DFT results

Within r2SCAN, Ba2O6SbTl [I4/m] (remark: doubtful) is found to have an average high-frequency dielectric constant of 5.284 and a long-wavelength index of refraction (isotropic average) of 2.299.

Within AM05, Au2Se3Si [Imm2] is found to have a density of electronic states g(E) within roughly 0.2 eV on either side of the Fermi level of 0.260 states/eV per atom.

KLaTi2O6 [Imm2] was studied in TPSS (remark: doubtful: it includes the strain energy of another functional's geometry), where its ΔHf equals -3.07 eV atom⁻¹.

Within r2SCAN, WZ AsIn (remark: doubtful: the gap is so narrow that the bands may be crossed or inverted) is found to have a computed direct gap Eg,dir of 0.137 eV. Experimentally, AsIn (wurtzite, P63mc) has a band gap of 0.48 eV (nanostructure, 10 K, polarized photocurrent spectroscopy).